1. rhombohedral InGaMgO4 in R3m, rhombohedral, (0001) in-plane biaxial strain of -0.8%: LDA strain energy 1.532 meV/atom, direction-averaged in-plane stress σip (positive for tension) -2.455 GPa
2. Hf5ZrC4N2 in C2/m: BEEF-vdW enthalpy of formation -1.28 eV atom⁻¹
3. triclinic C6H5IN2 in P-1, triclinic, P = 4 GPa: LDA (remark: doubtful) average electron effective mass 1.36 m₀
4. orthorhombic CaLaNi2Si4 in Amm2, orthorhombic: r2SCAN DOS near EF (about ±0.2 eV) 0.390 states/eV per atom, Voigt–Reuss–Hill shear modulus 64.34 GPa, aggregate Young's modulus Y (VRH) 160.7 GPa, Poisson's ratio (Hill) 0.249, aggregate compressional wave velocity VP 6.282 km/s, polycrystalline transverse sound velocity 3.631 km/s
5. tetragonal Li2TlGaSe4 in I-42m, tetragonal, +4.5% shear deformation between [001] and [110]: HSE06 computed E_gap 1.54 eV
6. zinc-blende SrO: HSE06 Voigt–Reuss–Hill shear modulus 16.15 GPa, aggregate Young's modulus Y (VRH) 44.77 GPa, E − E_rocksalt 173.2 meV/atom, polycrystalline transverse sound velocity 2.025 km/s, Debye characteristic temperature from elastic data 243.7 K; vs experiment: SrO (cubic, Fm-3m): shear modulus = 59 GPa (polycrystal, 293 K), Young's modulus = 143 GPa (polycrystal, 293 K, isotropic average from single-crystal data); SrO (rock salt, Fm-3m): transverse speed of sound = 3.43 km/s (single crystal, 300 K, Hill average from single-crystal constants, ultrasonic pulse), Debye temperature = 437.8 K (298 K, from elastic constants, Hill average of single-crystal elastic constants, ultrasonic pulse)
7. tetragonal BeMn3Te4 in P-4m2, tetragonal, uniaxial strain ∥ [110]: +2.25%, transverse dimensions constant: PBEsol+DMFT largest lasting magnetic moment of any d shell in the paramagnetic regime 4.809 Bohr magnetons, maximum short-time (τ = 0) d-shell moment 4.829 Bohr magnetons
8. tetragonal Sc4Ru3Pd in I4/mmm, tetragonal: WC DOS near EF (about ±0.4 eV) 0.612 states/eV per atom
9. monoclinic CaRuCuSi2 in C2, monoclinic: HISS (remark: doubtful: it includes the strain energy of another functional's geometry) energy relative to the I-4m2 ordering -62.28 meV/atom
10. cubic SrZn4Sn in F-43m, cubic: PBEsol mass density 6.492 g/cc, avg. NN distance rNN 2.920 Å, lattice constant a 7.823 Å, average Zn-site bond length (6 nearest neighbors) 2.766 Å
11. B7N3P3As in Imm2, at 8 GPa: r2SCAN average volume per atom 9.0 Å³/atom
12. monoclinic C14H8Te2 in P2_1/c, monoclinic: r2SCAN+D3(BJ) computed smallest direct gap 2.116 eV
13. Pt2NiCu5 in C2/m: PBEsol enthalpy of formation -0.02 eV atom⁻¹
14. tetragonal LuAgS2 in I4_1md, tetragonal, P = 1.5 GPa: r2SCAN average electron effective mass 0.28 m₀
15. monoclinic PtAuIn3 in P2/m, monoclinic: SCAN DOS near EF (about ±0.2 eV) 0.286 states/eV per atom
16. monoclinic Cd2SnS3 in C2/c, monoclinic: vdW-DF3-opt2 (remark: doubtful: it includes the strain energy of another functional's geometry) energy relative to the Immm ordering -9.872 meV/atom
17. TiMn2B4 in Immm: PET-OMat-S (machine-learned potential) enthalpy of formation -0.71 eV atom⁻¹
18. beta-CuCNS in R3m, rhombohedral, uniaxially strained by -1.6% along [11-20]: PBEsol average volume per atom 16.5 Å³/atom; vs experiment: unstrained CuCNS (Pbca): volume = 16.53 Å³/atom (diffraction)
19. tetragonal CoPd3 in P4/nmm, tetragonal, constrained to the CoNi3 lattice: r2SCAN (remark: doubtful) bulk elastic modulus 676 GPa
20. cubic CrFe4Rh in F-43m, cubic, (001) in-plane biaxial strain of +1.5%: SevenNet-0 (machine-learned potential) average volume per atom 11.6 Å³/atom
21. trigonal TiMoReS6 in P3m1, trigonal: HISS total magnetic moment per atom 0.06 μ_B/atom
22. rhombohedral BiAlO3 in R3c, rhombohedral, (10-10) in-plane biaxial strain of +1%: G0W0+BSE index of refraction at 589 nm (excitons included) 2.501
23. chalcopyrite CdSnAs2 in I-42d, tetragonal, (001) in-plane biaxial strain of -1.5%: sX-LDA average volume per atom 27.0 Å³/atom
24. monoclinic Ca2PtRhSi2 in P2_1/m, monoclinic, +1.5% biaxial strain in (001), no Poisson relaxation: r2SCAN avg. NN distance rNN 2.641 Å, min. Pt–1NN distance 2.470 Å, maximum first-shell bond length around platinum 3.191 Å